Computed values

Within MACE-MPA-0 (machine-learned potential), cubic NiPbC (#216) (remark: without LO-TO splitting) is found to have a highest zone-center phonon frequency of 192 cm-1.
rhombohedral MgSnN2 (#160) was studied in LDA, where its shear modulus (Hill average) equals 57.74 GPa, its Young's modulus (Hill average) equals 150.9 GPa, its elastic constant C11 equals 240.6 GPa, its elastic constant C12 equals 93.59 GPa, its elastic constant C13 equals 64.91 GPa and its elastic constant C33 equals 242.4 GPa.
cubic MnPtNi6 (#225) was studied in PBEsol, where its volume equals 11.3 Å³/atom.
Within MACE-MPA-0+D3(BJ) (machine-learned potential), 2H-WSe2 (-4.5% biaxial strain in the (0001) plane) is found to have an energy relative to the unstrained cell of 63.09 meV/atom and a mean in-plane stress, positive in tension of -11.62 GPa.
Within LDA, tetragonal PbTiO3 (#99) (+2.4% biaxial strain in the (100) plane) is found to have a calculated smallest direct gap of 1.979 eV.
Experimentally, ZnS (10-layer polytype, P63mc) has a volume of 19.76 Å³/atom (diffraction). ZnS (P3m1) was studied in PBEsol, where its volume equals 19.2 Å³/atom.
tetragonal Al2PAs (#115) (on the lattice of Ga2PAs) was studied in GW (G0W0 from PBE), where its calculated smallest direct gap equals 2.076 eV.
Within AM05, CsCl-type LiMg is found to have a density of states within about 0.2 eV of the Fermi level of 0.407 states/eV per atom and a mean Fermi velocity of 9.022 10⁵ m/s.
Within PBE, trigonal LaYS3 (#156) (+1% uniaxial strain along [11-20]) (remark: without LO-TO splitting) is found to have a highest zone-center phonon frequency of 281 cm-1.
bcc Nb (at 8 GPa) was studied in WC, where its density of states within about 0.2 eV of the Fermi level equals 1.415 states/eV per atom and its mean Fermi velocity equals 5.950 10⁵ m/s.
rhombohedral NaPd2O3 (#166) was studied in MACE-MPA-0 (machine-learned potential), where its shear modulus (Hill average) equals 14.74 GPa, its Young's modulus (Hill average) equals 40.23 GPa, its elastic constant C11 equals 109.3 GPa, its elastic constant C12 equals 48.00 GPa, its elastic constant C13 equals 21.44 GPa and its elastic constant C33 equals 67.73 GPa.
Within PBE, a sheet of PbO is found to have a calculated band gap of 2.55 eV.
Within PBE, 2H-VTe2 is found to have a net magnetic moment of 0.29 μB/atom.
CuPt-ordered GaAlAs2 (+3% uniaxial strain along [0001], other dimensions held) was studied in CHGNet 0.3.0 (machine-learned potential), where its energy relative to the unstrained cell equals 4.637 meV/atom and its uniaxial stress, positive in tension equals 2.052 GPa.
Within rev-vdW-DF2, hexagonal B2NSb (#187) is found to have a density of 4.183 g/cm³, a mean distance to the nearest neighbour of 1.934 Å, a lattice constant a of 3.350 Å and a mean distance from the Sb site to its 3 nearest neighbours of 1.934 Å.
rhombohedral SnSi3 (#160) was studied in GFN1-xTB (tight binding), where its lowest optical phonon at the zone centre (negative if imaginary) equals 57.48 cm⁻¹.
orthorhombic Ge7C (#38) was studied in GFN1-xTB (tight binding), where its density of states within about 0.2 eV of the Fermi level equals 0.147 states/eV per atom.
Within GLLB-SC, an atomically thin sheet of CuAlI4 (-0.5% biaxial strain in its plane) is found to have a hole mass (harmonic mean over directions) of 0.673 m_e.
monoclinic YSc2AlN4 (#8) (-1.5% biaxial strain in the (100) plane) was studied in LDA (remark: doubtful: the gap is so narrow that the bands may be inverted), where its mean electron effective mass equals 0.24 m_e.
tetragonal HfTaB2 (#123) was studied in WC, where its calculated band gap equals 0.00 eV.
trigonal Cu2AuIn2 (#156) was studied in PBEsol, where its density of states within about 0.2 eV of the Fermi level equals 0.255 states/eV per atom.
Within PBEsol, rhombohedral TiNiSi4 (#166) (-1.5% uniaxial strain along [1-100]) is found to have a density of states within about 0.2 eV of the Fermi level of 0.342 states/eV per atom, an energy relative to the unstrained cell of 1.626 meV/atom and a uniaxial stress, positive in tension of -2.310 GPa.
Experimentally, unstrained Y3Ni13B2 (P6/mmm) has a = 4.942 Å (298 K). Within PBEsol, Y3Ni13B2 (P6/mmm) (+0.5% biaxial strain in the (0001) plane) is found to have a lattice constant a of 4.899 Å, a lattice constant c of 10.74 Å, a density of 7.817 g/cm³, a mean distance to the nearest neighbour of 2.303 Å, a shortest distance from B to its first shell of neighbours of 2.021 Å and a longest distance from B to its first shell of neighbours of 2.021 Å.
Ge3Sb4 (P31c) was studied in MACE-MPA-0 (machine-learned potential), where its formation energy equals 0.20 eV/atom.
Within MACE-MPA-0 (machine-learned potential), orthorhombic ZrTiGe2Se8 (#71) (remark: without LO-TO splitting) is found to have a highest zone-center phonon frequency of 189 cm-1.
Within PET-MAD-S 1.6 (machine-learned potential), rhombohedral Mg2Zn3S4Se (#160) (+1.5% biaxial strain in the (0001) plane) is found to have a volume of 21.9 Å³/atom.
manganite (HMnO2) (+0.75% shear strain between [100] and [010]) was studied in PBEsol, where its hole mass (harmonic mean over directions) equals 1.685 m_e, its largest spin moment on one atom equals 3.459 μB, its energy relative to the unstrained cell equals 0.103 meV/atom and its shear stress equals 0.509 GPa.
Within PBE+D3(BJ), trigonal InGa3TeSe3 (#156) (+1.5% biaxial strain in the (0001) plane, other dimensions held) is found to have a mean distance to the nearest neighbour of 2.558 Å, a shortest distance from Te to its first shell of neighbours of 2.650 Å and a longest distance from Te to its first shell of neighbours of 2.650 Å.
Within PET-OMat-S+D3(BJ) (machine-learned potential), triclinic TaNbSb2 (#1) (Cm order) is found to have a volume of 20.8 Å³/atom.
Within HSE06, tetragonal BaSr2Zr3O9 (#123) (on the lattice of BaSr2Ti3O9) is found to have a calculated smallest direct gap of 5.178 eV.
Within r²SCAN, YLuTa2O8 (P2) (+1% biaxial strain in the (001) plane) is found to have a calculated smallest direct gap of 4.891 eV.
trigonal GaAlN2 (#156) (+1.2% uniaxial strain along [1-100]) was studied in SevenNet-0 (machine-learned potential), where its volume equals 11.2 Å³/atom.